| compound | symmetry | case | theory | remark | computed Eg [eV] | expt. |
|---|---|---|---|---|---|---|
| AgCs2F6Sb | Fm-3m | - | r2SCAN | - | 2.67 | - |
| AlInZr4 | Cm | - | r2SCAN+rVV10 | - | 0.00 | - |
| C4SiTaTi2 | P3m1 | - | PBEsol+DMFT | - | 0.00 | - |
| C3H9ClSi | P2_1/m | - | rVV10 | - | 5.61 | - |
| BaSeSr3Te3 | Amm2 | (010) in-plane biaxial strain of +1% | TPSSh | - | 2.37 | - |
| Ge2Sb2Se5 | P-3m1 | ordered P-3m1 structure with 29% unlike-atom pairs | revTPSS | - | 0.17 | - |
| NbRe2S3Se3 | P3m1 | - | HSE06+D3(BJ) | - | 0.00 | - |
| SrCuPb | P63/mmc | - | HSE06 | doubtful: it relaxed to a cell whose proportions differ from the given one's by over 8% | 0.00 | - |
| PbS | Cmcm | at 8 GPa | HSE06 | - | 1.32 | PbS (phase not stated): band gap = 0.4 eV (298 K, depends on assumed effective masses, p-n junction measurements) |
| InSe (indium(II) selenide) | C2/m | +2% strain along the [100] axis, no transverse cell relaxation | HISS | - | 2.21 | unstrained InSe (R3m): band gap = 1.35 eV (at an unstated temperature, from exciton peaks in transmission) |
| Co2W | C2/m | pressure: 12 GPa | r2SCAN | - | 0.00 | - |
| O8Pb6Si | F-43m | using the Sn6SiO8 cell parameters | PBEsol | - | 1.78 | - |
| Ag2Sr | P6/mmm | - | PBEsol+SOC | - | 0.00 | - |
| 33R-carborundum | R3m | (10-10) in-plane biaxial strain of -2.4% | r2SCAN | - | 2.17 | unstrained SiC (33R, R3m): band gap = 3.0 eV (4.2 K) |
| AgBa4GaO6 | Cmcm | pressure: 20 GPa | HSE06 | - | 3.13 | - |
| MoNb2Se8W | Pm | (001) in-plane biaxial strain of +2% | GFN1-xTB (tight binding) | doubtful: it relaxed to a cell whose proportions differ from the given one's by over 8% | 0.00 | - |
| C20H16Br2 | P-1 | pressure: 3 GPa | r2SCAN+D3(BJ)+SOC | - | 2.96 | - |
| AlFe3Pt12 | P4/mmm | - | OFR2 | not the ground state | 0.00 | - |
| Sr2Nb2O7 (strontium pyroniobate) | Cmc2_1 | (001) in-plane biaxial strain of -4.5% | HSE06 | - | 4.58 | unstrained Sr2Nb2O7 (layered perovskite, Cmc21): band gap = 3.9 eV |
| Na3PSe4 (sodium tetraselenophosphate) | Pmn2_1 | - | HSE06 | - | 2.95 | - |
| LaCo | P63/mmc | +1% biaxial strain in the (0001) plane, other dimensions held | PBEsol+DMFT | - | 0.00 | - |
| MgSe4W | P2/c | - | v2-sregTM | - | 0.00 | - |
| Hg8SSe7 | P3m1 | using the Cd8SSe7 cell parameters | PBE0 | doubtful: the k-mesh, or the interpolation on it, may be too coarse | 0.34 | - |
| cubic potassium manganese trichloride | - | - | evGW@r2SCAN | doubtful: the step to a band edge, which was taken from another method's bands, may not hold here | 7.02 | - |
| B2Nb3Sn2Ti | P3m1 | using the Nb3TiC2Sn2 cell parameters | HISS | - | 0.00 | - |
| FePtCo14 | Amm2 | - | HSE06 | - | 0.00 | - |
| Pt2Si3 | P6_3/mmc | +3% (10-10) biaxial strain, out-of-plane dimension fixed | HSE06 | - | 0.00 | - |
| BaMgO8SSe | R3 | pressure: 2.5 GPa | DD-RSH-CAM | - | 9.27 | - |
| Al3S4 | C2/m | - | PBEsol | - | 0.00 | - |
| C5H5FIN | P2_1/m | - | r2SCAN+D3(BJ) | - | 2.32 | - |
| GeMg2O6Sn3 | Cm | - | PBEsol | - | 1.27 | - |
| YGa | Cmcm | - | r2SCAN | - | 0.00 | - |